Simulation summary

## Pd (palladium) (Fm-3m, no. 225)
WC results
density of states within about 0.2 eV of the Fermi level: 2.135 states/eV per atom
mean Fermi velocity: 2.964 10⁵ m/s
Drude plasma energy (mean over directions): 7.456 eV
resistivity times mean free path, ρλ (mean over directions): 4.093 10⁻¹⁶ Ω m²
expt.: plasma energy = 5.67 eV (from infrared Drude fit, optical)

## TaMo2 (I4/mmm)
r2SCAN results
density of states within about 0.2 eV of the Fermi level: 0.402 states/eV per atom
mean Fermi velocity: 8.252 10⁵ m/s

## A15 V<sub>3</sub>Sn
LDA results
density of states within about 0.2 eV of the Fermi level: 1.461 states/eV per atom

## WGeSi (P4/nmm, no. 129)
r2SCAN results
density of states within about 0.2 eV of the Fermi level: 0.109 states/eV per atom
shear modulus (Hill average): 179.3 GPa
Young's modulus (Hill average): 417.9 GPa
elastic constant C11: 403.5 GPa
elastic constant C12: 115.8 GPa
elastic constant C13: 93.32 GPa

## NaCl-type yttrium monosulfide
PBEsol results
density of states within about 0.2 eV of the Fermi level: 0.438 states/eV per atom
mean Fermi velocity: 9.014 10⁵ m/s
Drude plasma energy (mean over directions): 6.965 eV
resistivity times mean free path, ρλ (mean over directions): 9.732 10⁻¹⁶ Ω m²

## ZrNb2C3 (P-3m1)
LDA results
density of states within about 0.2 eV of the Fermi level: 0.315 states/eV per atom

## B2 BePd (Pm-3m)
r2SCAN results
density of states within about 0.2 eV of the Fermi level: 0.402 states/eV per atom

## delta-Al<sub>3</sub>Ni<sub>2</sub>
PBEsol results
density of states within about 0.2 eV of the Fermi level: 0.266 states/eV per atom
shear modulus (Hill average): 92.21 GPa
Young's modulus (Hill average): 227.6 GPa
elastic constant C11: 256.8 GPa
elastic constant C12: 93.70 GPa
elastic constant C13: 70.93 GPa
expt.: Young's modulus = 229 GPa (nanoindentation)

## VZrTi<sub>2</sub>N<sub>4</sub> (P4/mmm, no. 123)
PBEsol results
density of states within about 0.2 eV of the Fermi level: 0.506 states/eV per atom
shear modulus (Hill average): 177.3 GPa
Young's modulus (Hill average): 439.7 GPa
elastic constant C11: 528.3 GPa
elastic constant C12: 221.8 GPa
elastic constant C13: 114.5 GPa

## Zr<sub>2</sub>Ag (I4/mmm, no. 139), +0.75% equibiaxial strain in (001)
PBEsol results
density of states within about 0.2 eV of the Fermi level: 0.597 states/eV per atom
mean Fermi velocity: 4.182 10⁵ m/s
Drude plasma energy (mean over directions): 4.045 eV
Drude plasma energy (in the basal plane): 3.873 eV
Drude plasma energy (along c): 4.370 eV
resistivity times mean free path, ρλ (mean over directions): 15.12 10⁻¹⁶ Ω m²

## C15 HfW2 (Fd-3m), +1% uniaxial strain along [111]
optB88-vdW results
density of states within about 0.2 eV of the Fermi level: 0.432 states/eV per atom

## HfRuPdSi<sub>2</sub> (I-4m2, no. 119), in the unit cell of HfRuNiSi<sub>2</sub>
PBE results
density of states within about 0.2 eV of the Fermi level: 0.363 states/eV per atom

## WC-type niobium mononitride, external pressure of 4.5 GPa
r2SCAN results
density of states within about 0.2 eV of the Fermi level: 0.086 states/eV per atom

## GaAl<sub>2</sub>NSb<sub>2</sub> (Cm, no. 8)
LDA results
density of states within about 0.2 eV of the Fermi level: 0.115 states/eV per atom

## TaMo<sub>3</sub> (P4/mmm, no. 123)
LAK results
remark: doubtful
density of states within about 0.2 eV of the Fermi level: 0.455 states/eV per atom

## rock-salt hafnium monocarbide (Fm-3m, no. 225)
PBEsol results
density of states within about 0.2 eV of the Fermi level: 0.145 states/eV per atom
Drude plasma energy (mean over directions): 3.549 eV
resistivity times mean free path, ρλ (mean over directions): 27.08 10⁻¹⁶ Ω m²

## MgLi<sub>2</sub> (Fd-3m, no. 227)
PBEsol results
density of states within about 0.2 eV of the Fermi level: 0.522 states/eV per atom
Drude plasma energy (mean over directions): 6.593 eV
resistivity times mean free path, ρλ (mean over directions): 9.439 10⁻¹⁶ Ω m²

## TiWRuAl (F-43m, no. 216)
PBEsol results
density of states within about 0.2 eV of the Fermi level: 1.090 states/eV per atom
mean Fermi velocity: 3.430 10⁵ m/s
shear modulus (Hill average): 64.19 GPa
Young's modulus (Hill average): 174.8 GPa
elastic constant C11: 260.1 GPa
elastic constant C12: 186.1 GPa

## B2 MgPd
PBEsol results
density of states within about 0.2 eV of the Fermi level: 0.427 states/eV per atom
Drude plasma energy (mean over directions): 7.606 eV
resistivity times mean free path, ρλ (mean over directions): 7.977 10⁻¹⁶ Ω m²

## CaCu<sub>5</sub> (P6/mmm, no. 191), in the unit cell of YCu<sub>5</sub>
LDA+SOC results
density of states within about 0.2 eV of the Fermi level: 0.423 states/eV per atom

## HfMoTi2N4 (P4mm)
PBEsol results
density of states within about 0.2 eV of the Fermi level: 0.476 states/eV per atom
shear modulus (Hill average): 142.8 GPa
Young's modulus (Hill average): 369.6 GPa
elastic constant C11: 507.1 GPa
elastic constant C12: 270.3 GPa
elastic constant C13: 128.4 GPa

## LiMgRhSn (F-43m)
LDA results
density of states within about 0.2 eV of the Fermi level: 0.402 states/eV per atom
mean Fermi velocity: 7.886 10⁵ m/s
shear modulus (Hill average): 49.08 GPa
Young's modulus (Hill average): 127.5 GPa
elastic constant C11: 138.2 GPa
elastic constant C12: 89.15 GPa

## In2NP (R3m)
PBE results
density of states within about 0.2 eV of the Fermi level: 0.124 states/eV per atom

## ThCr2Si2-type LaPd<sub>2</sub>As<sub>2</sub>
PBEsol results
density of states within about 0.2 eV of the Fermi level: 0.322 states/eV per atom